First-principles data

When Na2MnSiSe4 (space group P-4) is calculated with PBEsol+U, the magnetization M is 0.00 μ_B/atom.

When nickel gallium sulfide (NiGa2S4) (space group C2/m) (under biaxial strain of -4.5% in the (001) plane, other dimensions fixed) is calculated with rev-vdW-DF2, the magnetization M is 0.00 μ_B/atom.

We ran DFT-PBEsol on Fe4Ni5 (space group I4/m) (under 5 GPa) and found that its magnetization M is 1.47 μ_B/atom.

When Co6PtNi (space group Pmm2) is calculated with DFT-PBEsol, the magnetization M is 1.35 μ_B/atom.

We ran DFT-HSE06 on L10 iron platinum (space group P4/mmm) and found that its magnetization M is 1.81 μ_B/atom. In the lab, it shows a net moment of 1.7 μB/atom.

We ran PBEsol+SOC on Na2FeH4 (space group I4/mmm) (remark: doubtful) and found that its magnetization M is 0.15 μ_B/atom.

We ran DFT-r2SCAN on Cu2TiO4 (space group Fd-3m) and found that its magnetization M is 0.29 μ_B/atom.

We ran DFT-HSE06 on ZnV2O4 (space group R3m) (spins ferromagnetic) and found that its magnetization M is 0.57 μ_B/atom.